lisitsynite (BKO6Si2); r2SCAN+D3(BJ)-ATM; volume: 12 Å³ per atom; vs experiment: volume = 12.23 Å³/atom (diffraction)
In2AlGaO6 in R-3, at 15 GPa; DFT (PBE); volume: 10 Å³ per atom
CGe5Si5Sn in #6; GFN1-xTB (tight binding); volume: 21 Å³ per atom
CO4Si in #65, at a pressure of 5 GPa; r2SCAN+rVV10; volume: 7 Å³ per atom
Pb2Si3C3Sn2 in R3m, at 4 GPa; DFT (LDA); volume: 17 Å³ per atom
tetragonal InTe in I4/mcm; DFT (LDA); volume: 30 Å³ per atom; vs experiment: InTe (Fm-3m): volume = 29.22 Å³/atom (diffraction)
GaInN4Sc2 in #10; DFT (LDA); volume: 11 Å³ per atom
ZrSi5Ge6 in Cm; DFT (r2SCAN); volume: 21 Å³ per atom
C2SiTi in #156, ordering with P3m1 symmetry, 25% of pairs unlike; DFT (PBE); volume: 12 Å³ per atom
orthorhombic tridymite (O2Si) in #20; PET-OMAD-S (machine-learned potential); volume: 15 Å³ per atom; vs experiment: volume = 15.08 Å³/atom (diffraction)
AlGa4InSb6 in #146; PET-OMat-S+D3(BJ) (machine-learned potential); volume: 30 Å³ per atom
AlB3N4 in #160; GFN1-xTB (tight binding); volume: 7 Å³ per atom